Calculated properties

With DFT-PBE, we obtain for Pb4MgS3Se2 [Cm] a volume of 26.6 Å³ per atom.

With DFT-PBE, we obtain for Hf4Sr2PbBaO12 [I4/mmm] (under 15 GPa pressure) a volume of 13.4 Å³ per atom.

With rev-vdW-DF2, we obtain for CoB [Cmcm] (+2.4% uniaxial strain along [100]) a volume of 7.8 Å³ per atom. In the lab, unstrained CoB (Pnma) shows a volume of 7.86 Å³/atom (diffraction).

With PET-OMAD-S (machine-learned potential), we obtain for KSbO3 [Pnma] (under biaxial strain of +1.2% in the (100) plane) (remark: doubtful) a volume of 12.9 Å³ per atom. Measurements on unstrained KSbO3 (R-3) find a volume of 15.11 Å³/atom (diffraction).

Calculations on Al4CuRh [I422] with DFT-PBEsol yield a volume of 15.0 Å³ per atom.

Calculations on Re2Hf [P63/mmc] with PET-MAD-S 1.6 (machine-learned potential) yield a volume of 17.0 Å³ per atom.

With DFT (LDA), we obtain for SiSn [P63mc] a volume of 25.9 Å³ per atom.

With GFN1-xTB (tight binding), we obtain for GaP [R-3m] a volume of 23.5 Å³ per atom. In the lab, GaP (F-43m) shows a volume of 20.24 Å³/atom (diffraction).

Calculations on HfZnF6 [Fm-3m] with PET-OMat-S (machine-learned potential) yield a volume of 16.7 Å³ per atom.

Calculations on moschelite (HgI) (uniaxial strain ε = +1.5% along [100]) with r2SCAN+D3(BJ) yield a volume of 35.9 Å³ per atom. Experimentally, unstrained HgI (I4/mmm) has a volume of 35.39 Å³/atom (diffraction).

Calculations on Zr3CN2 [Immm] (uniaxial strain ε = +1% along [001]) with DFT-PBE yield a volume of 12.6 Å³ per atom.

With SevenNet-0 (machine-learned potential), we obtain for InSc2N3 [I4/mmm] (uniaxial strain ε = -1.5% along [001]) a volume of 11.9 Å³ per atom.

Calculations on Al2GaSb2As [Imm2] with revPBE yield a volume of 28.4 Å³ per atom.

With DFT-PBEsol, we obtain for AlScYN3 [Cm] (uniaxial strain ε = +2% along [010]) a volume of 11.4 Å³ per atom.

With RPBE, we obtain for Al3Ga3Ni2Pt2 [Pm] a volume of 15.8 Å³ per atom.

Calculations on SnSi5C6 [P3m1] (under biaxial strain of +2.25% in the (0001) plane) with DFT-PBE yield a volume of 11.9 Å³ per atom.

With DFT-PBE, we obtain for YSc3Al2N6 [P-3m1] a volume of 11.0 Å³ per atom.

With DFT-PBE, we obtain for TiHfO4 [I-4m2] (under biaxial strain of +0.75% in the (001) plane) a volume of 13.0 Å³ per atom.

With GFN1-xTB (tight binding), we obtain for V5CN4 [R-3m] (under biaxial strain of +2% in the (11-20) plane) a volume of 8.6 Å³ per atom.

With MACE-MPA-0 (machine-learned potential), we obtain for Al3P2As [P-3m1] (under biaxial strain of +3% in the (0001) plane) a volume of 17.4 Å³ per atom.

With DFT-r2SCAN, we obtain for InScO3 [R32] (under biaxial strain of +1% in the (0001) plane) a volume of 12.5 Å³ per atom.

With DFT-PBE, we obtain for MnLi2Cl4 [Fmmm] (under biaxial strain of +1.5% in the (001) plane) a volume of 20.1 Å³ per atom.

With DFT-PBEsol, we obtain for Nb2TaHfN4 [P2/m] a volume of 10.7 Å³ per atom.

With DFT (LDA), we obtain for ScBN2 [P3m1] a volume of 8.9 Å³ per atom.

Calculations on NiMo3Ti2 [Cm] (under 3 GPa pressure) with MACE-MPA-0 (machine-learned potential) yield a volume of 15.0 Å³ per atom.

Calculations on InYN2 [P-3m1] with DFT-r2SCAN yield a volume of 13.7 Å³ per atom.

Calculations on Al2AsSb [Pmn21] (uniaxial strain ε = -3% along [010]) with DFT-PBEsol yield a volume of 25.6 Å³ per atom.

Calculations on BP [P-6m2] with DFT (LDA) yield a volume of 15.4 Å³ per atom. As measured, BP (F-43m) has a volume of 11.68 Å³/atom (diffraction).

With DFT-PBEsol, we obtain for TiLiO3 [P4mm] a volume of 11.5 Å³ per atom.

Calculations on brookite TiO2 [Pbca] (-1.5% biaxial strain in the (100) plane) with rigid-ion Morse (force field) yield a volume of 10.6 Å³ per atom. Experimentally, unstrained TiO2 (Pbca) has a volume of 10.72 Å³/atom (diffraction).

Calculations on SnSi7C8 [P3m1] (under biaxial strain of -0.8% in the (0001) plane) with DFT-r2SCAN yield a volume of 10.8 Å³ per atom.

With DFT-PBEsol, we obtain for VTa3C4 [Pmmm] a volume of 10.5 Å³ per atom.